crystal	symmetry	system	method	remark	theoretical band gap Eg [eV]	measured
Sr2CdP2	Ibam	-	HSE	-	1.7	-
hexagonal mercury oxide	-	-0.75% biaxial strain in the (0001) plane	PBEsol+D3(BJ)	-	1.1	unstrained HgO (Pnma): band gap = 2.19 eV (powder, photoconductivity)
BiSb3Te6	-	sheet	PW91	-	0.7	-
ordered Ga0.75Al0.25N	P3m1	-	LDA	-	2.4	Ga0.75Al0.25N (alloy): optical gap = 4.2 eV (film, nanostructure, 10 K, approximate absorption edge, waveguide layer in GaN quantum dot heterostructure, photoluminescence excitation)
WRe2S3Se3	-	two-dimensional crystal, +1% biaxial strain in its plane	GGA-PBE	-	0.3	-
ordered Ge1.5Si1.5N4	P31c	+2% biaxial strain in the (0001) plane	GLLB-SC	-	4.9	-
PbZnS2	R-3m	-4.5% biaxial strain in the (0001) plane	AM05	-	1.0	-
CrCuSeTe	P3m1	+0.8% uniaxial strain along [0001]	LDA	-	0.0	-
CuAu-ordered InGaP2	P-4m2	-	PBE0	-	2.3	Ga0.5In0.5P (alloy, F-43m): band gap = 1.92 eV (298 K, totally disordered alloy, near 1:1 Ga:In)
Li2MgSn	P63/mmc	on the lattice of Li2MgPb	HSE	-	0.0	-
monoclinic InSe	C2/m	-	HSE	-	1.1	InSe (phase not stated): band gap = 1.32 eV (0 K)
3R-MoSSe	R3m	-1% biaxial strain in the (0001) plane	GLLB-SC	-	1.1	MoSSe (P3m1): band gap = 1.96 eV (film, 1 layer, 13 K, scanning tunnelling spectroscopy)
BaSrSnTiO6	Pmmm	-	PBE0	-	5.0	-
AuCu3O2	R-3m	at 2.5 GPa	BLYP	-	0.6	-
ordered Ge0.625Si0.375	Pmm2	+1.5% uniaxial strain along [100], other dimensions held	TPSS	-	0.5	-
MnFe2Ni3	P2/m	-0.75% biaxial strain in the (001) plane	GGA-PBEsol	-	0.0	-
MgZn3O4	P3m1	-	PW91	-	1.4	Mg0.25Zn0.75O (alloy, wurtzite, P63mc): band gap = 3.8 eV (film, 300 K, optical absorption)
BaSrHfSnO6	F-43m	-	HSE06@PBE	-	5.9	-
In2GaN3	P3m1	+3% shear strain between [1-100] and [0001]	PBE0@PBE	-	1.7	-
Ba2TiPbO6	P4/mmm	-	HSE	-	1.9	-
Sn2ZnO3	P4/nmm	at 1 GPa	HSEsol	doubtful: the step to a band edge, which was taken from another method's bands, may not hold here	0.0	-
Ti3CN2	P-3m1	+1.6% biaxial strain in the (0001) plane	GGA-PBEsol	-	0.0	-
ordered Sc0.75Ga0.25N	R-3m	-1.2% biaxial strain in the (0001) plane	GGA-PBE	-	0.5	-
octalithium stannate	R-3	at 9 GPa	WC	-	4.6	-